{"compound": "Co4Ta4Si7", "space_group": "I4/mmm", "expt.": "a = 12.524, c = 4.962 Å (Co4Zr4Ge7 type)", "method": "DFT (PBE)", "lattice constant a [Å]": 12.55, "lattice constant c [Å]": 4.970}
{"compound": "In2GaAs3", "space_group": "P3m1, #156", "system": "constrained to the In2GaP3 lattice", "method": "PET-OMat-S (machine-learned potential)", "lowest optical phonon at the zone centre (negative if imaginary) [cm⁻¹]": 25.52}
{"compound": "SnGe3SSe3", "space_group": "Pmm2, #25", "method": "DFT-LDA", "volume [Å³ per atom]": 22.0}
{"compound": "NbMn2", "space_group": "P6_3/mmc, #194", "system": "ferromagnetic configuration", "method": "DFT (PBEsol)", "density of states within about 0.4 eV of the Fermi level [states/eV per atom]": 1.486, "spin polarisation near the Fermi level [%]": 0.15, "largest spin moment on one atom [μB]": 0.434}
{"compound": "NaBaBi", "space_group": "P-62m, #189", "system": "biaxial ε∥ = +1.5%, (0001) plane", "expt.": "unstrained NaBaBi (P-62m): volume = 36.16 Å³/atom (diffraction)", "method": "SevenNet-0 (machine-learned potential)", "volume [Å³ per atom]": 39.1}
{"compound": "Sr2H3I", "space_group": "P-3m1", "system": "-2% uniaxial strain along [1-100]", "method": "DFT (PBE)", "remark": "without LO-TO splitting", "top optical phonon [cm⁻¹]": 950}
{"compound": "Mn2SSe", "space_group": "P-6m2", "system": "+1% uniaxial strain along [1-100]", "method": "DFT (PBEsol)", "volume [Å³ per atom]": 16.0}
{"compound": "ZnFeGa4O8", "space_group": "F-43m, #216", "system": "at a pressure of 9 GPa", "method": "SevenNet-0 (machine-learned potential)", "volume [Å³ per atom]": 10.4}
{"compound": "Ga7AlSb8", "space_group": "Pmm2", "method": "DFT-LDA", "remark": "without LO-TO splitting", "top optical phonon [cm⁻¹]": 330}
{"compound": "RbKDy2S4", "space_group": "C2/m", "system": "-1% biaxial strain in the (001) plane", "method": "DFT (PBE)", "lattice constant a [Å]": 15.08, "lattice constant b [Å]": 4.036, "lattice constant c [Å]": 7.102, "density [g/cm³]": 4.493, "mean distance to the nearest neighbour [Å]": 2.882, "shortest distance from K to its first shell of neighbours [Å]": 3.224}
{"compound": "PtPdCo2", "space_group": "C2/m, #12", "method": "WC", "density of states within about 0.2 eV of the Fermi level [states/eV per atom]": 1.052, "mean Fermi velocity [10⁵ m/s]": 3.249, "spin polarisation near the Fermi level [%]": -68.83, "largest spin moment on one atom [μB]": 1.953}
{"compound": "TiNiGe2", "space_group": "Pmn2_1, #31", "system": "biaxial ε∥ = -1.5%, (001) plane", "method": "DFT (r2SCAN)", "longest distance from Ni to its first shell of neighbours [Å]": 2.745, "strain normal to the (001) plane [%]": 1.017}
{"compound": "rock-salt magnesium sulfide", "space_group": "Fm-3m, #225", "method": "HSE06@PBE", "calculated smallest direct gap [eV]": 4.966}
{"compound": "Al2GaAs3", "space_group": "Imm2, #44", "method": "DFT (r2SCAN)", "energy of formation [eV per atom]": -0.57}
{"compound": "AuCuIn2Sn4", "space_group": "P-3m1, #164", "method": "PET-OMat-S (machine-learned potential)", "remark": "without LO-TO splitting", "top optical phonon [cm⁻¹]": 150}
{"compound": "Zn8S7Se", "space_group": "P3m1", "system": "at 10 GPa", "method": "DFT (PBEsol)", "hole mass (harmonic mean over directions) [m_e]": 0.422}
{"compound": "YScAl2N4", "space_group": "P2/m, #10", "method": "optB88-vdW", "mean electron mass [electron masses]": 0.37}
{"compound": "BaPbZr2O6", "space_group": "Fm-3m, #225", "method": "DFT (PBEsol)", "volume [Å³ per atom]": 14.4}
{"compound": "InSe", "system": "sheet, +4% uniaxial strain along a shortest lattice vector", "method": "hybrid DFT (HSE06)", "ionization potential [eV]": 5.75}
{"compound": "high-temperature clinopyroxene LiCrSi2O6", "system": "ferromagnetic configuration", "expt.": "LiCrSi2O6 (C2/c): volume = 10.15 Å³/atom (335 K, diffraction)", "method": "r²SCAN+rVV10", "volume [Å³ per atom]": 10.1}
{"compound": "Ga2AlInAsBi3", "space_group": "Cm, #8", "system": "uniaxial [010] strain of +2%", "method": "DFT (PBEsol)", "lattice constant a [Å]": 14.72, "lattice constant b [Å]": 4.494, "lattice constant c [Å]": 7.612, "density [g/cm³]": 6.590, "mean distance to the nearest neighbour [Å]": 2.634, "shortest distance from Al to its first shell of neighbours [Å]": 2.588}
{"compound": "ordered AlP0.5As0.5", "space_group": "F-43m, #216", "method": "DFT (PBEsol)", "volume [Å³ per atom]": 21.7}
{"compound": "Hf4NbN5", "space_group": "Immm, #71", "method": "PET-OMat-S (machine-learned potential)", "lowest optical phonon at the zone centre (negative if imaginary) [cm⁻¹]": 79.54}
{"compound": "ordered MoS1.5Se0.5", "system": "2D sheet", "method": "vdW-DF-cx", "remark": "doubtful", "electron affinity [eV]": 4.35}